Calculations on Hf2MoSi6 (I4/mmm, #139) with r2SCAN meta-GGA yield a density of states within about 0.2 eV of the Fermi energy of 0.310 states/eV per atom.
With PET-OMat-S+D3(BJ) (machine-learned potential), we obtain for Rb2SnO2 (P212121, #19) (-1% biaxial strain in the (001) plane) a cell volume per atom of 24 A^3/atom. Experimentally, unstrained Rb2SnO2 (P212121) has a volume of 24.10 Å³/atom (diffraction).